First-principles data

compound  space group  case  measured  method  result
benzene I (C<sub>6</sub>H<sub>6</sub>)  -  (010) in-plane biaxial strain of +2.25%  unstrained C6H6 (Pbca): optical gap = 4.7 eV (lowest singlet exciton)  HSE06+D3(BJ)  calculated band-gap energy 5.45 eV
A15 Nb3Pt  Pm-3n  -  -  r2SCAN+SOC  DOS within ~0.2 eV of E<sub>F</sub> 1.235 states/eV per atom
Zn<sub>2</sub>Ta  Fd-3m  -  -  r2SCAN  Voigt-Reuss-Hill Poisson ratio ν<sub>VRH</sub> 0.238; polycrystalline P-wave velocity 5.132 km/s; transverse sound velocity v<sub>t</sub> of the polycrystalline aggregate 3.008 km/s; θ<sub>D</sub> from elastic constants 406.9 K
CrN  I4/mmm  -  -  TASK  magnetic moment 0.00 Bohr magnetons per atom
TlInSe2  I4/mcm  on the lattice of TlInTe2  TlInSe2 (TlSe type, I4/mcm): smallest direct gap = 1.36 eV (single crystal, forbidden direct transition, extrapolated to zero pressure, optical absorption)  HSE06@PBE  calculated direct gap E<sub>g</sub>,dir 1.556 eV
delafossite InCuO<sub>2</sub>  -  under uniaxial strain of -0.5% in the [1-100] direction  -  HSE06  calculated direct gap E<sub>g</sub>,dir 2.639 eV
Mg3S2Se  Cc  -  -  PET-OMAD-S+D3(BJ) (machine-learned potential)  atomic volume 22.9 Å³ per atom
LuBaP<sub>2</sub>O<sub>8</sub>  P-3m1  (0001) in-plane biaxial strain of -2%  -  r2SCAN  atomic volume 15.3 Å³ per atom